At the PBEsol level, sodium bismuth sulfide (NaBiS$_2$) [Pmmn] shows a calculated band gap of 1.02 eV. As measured, NaBiS2 (alloy, Fm-3m) has a band gap of 1.4 eV (nanostructure, optical absorption).
According to r²SCAN, the indium aluminum tungsten oxide InAlWO6 [P-31c] (ε_biax = +2.4% in the (11-20) plane, all other strains zero) has an energy difference ΔE with respect to the unstrained lattice of 14.51 meV per atom and a mean in-plane stress σ$_∥$ (positive = tensile) of 8.797 GPa.
According to r²SCAN, LiYbSn [P$\bar{6}$m2] has a volume per atom of 24.0 Å³/atom.
At the r²SCAN level, In3Al2P3Sb2 [Imm2] (+1% uniaxial strain along [100], other dimensions held) shows a conduction-band effective mass of 0.10 m₀.
According to PBEsol+D3(BJ), indium bismuthide (InBi) [P4/nmm] has an electronic DOS in a window of about ±0.2 eV centered on the Fermi energy of 0.291 states/eV per atom and an average Fermi velocity of 6.614 10⁵ m/s.
According to PBEsol, CdBe$_2$S$_3$ [Cc] has a strong-absorption edge at α = 10 × 10⁴ cm⁻¹ of 3.738 eV, a reflectance R at λ = 589 nm of 20.34 %, a refractive index n (λ = 589 nm) of 2.643, an Im(ñ) at 589 nm of 0.000, a refractive index n (λ = 193 nm) of 2.987 and an Im(ñ) at 193 nm of 2.178.
At the PET-MAD-S 1.6+D3(BJ) (machine-learned potential) level, C20F18N4 [P-1] shows a lowest optical phonon frequency at Γ (imaginary shown as negative) of 32.87 cm⁻¹.
At the PBEsol level, Ba$_3$ZnO$_4$ [R$\bar{3}$c] shows an elastic tensor component C$_{33}$ of 105.6 GPa, an elastic tensor component C$_{44}$ of 32.36 GPa, a ν$_{VRH}$ of 0.311, a longitudinal sound speed in the polycrystalline material of 4.490 km s⁻¹, a polycrystalline transverse sound velocity of 2.353 km s⁻¹ and a θ$_D$ from the mean sound velocity of 298.6 K.
At the TPSS level, In$_3$BN$_2$P$_2$ [P3m1] shows an electronic DOS in a window of about ±0.2 eV centered on the Fermi energy of 0.094 states/eV per atom.
At the HSEsol level, Nb$_2$CoAl$_4$ [Cm] (ferromagnetic (110) sheets with alternating magnetization) (remark: doubtful: it includes the strain energy of another functional's geometry) shows a ΔE vs. the FM-initialized calculation of -41.77 meV per Co atom.
According to r²SCAN, PbCdSe2 [C2/m] has a ⟨d$_{NN}$⟩ (Cd site, 6-fold coordination) of 2.904 angstrom.
According to r²SCAN, Al$_3$B$_4$N$_7$ [R3m] has a calculated band gap of 3.68 eV.
According to LDA, C10H10O4Se2 [P-1] (on the lattice of C10H10O4S2) has a calculated band gap of 2.41 eV.
According to GFN1-xTB (tight binding), Ag8Pb [I4/mmm] has a volume per atom of 19.3 Å³/atom.
At the vdW-DF level, ordered W0.5Mo0.5AsBr [P3m1, #156] (ε_biax = -2% in the (0001) plane) shows a conduction-band effective mass of 0.45 m₀.
According to r²SCAN, MgHg$_5$Te$_6$ [P3m1] (uniaxial strain ε = +0.5% along [11$\bar{2}$0]) has a mean lateral strain ε$_{lat}$ of -0.180 %.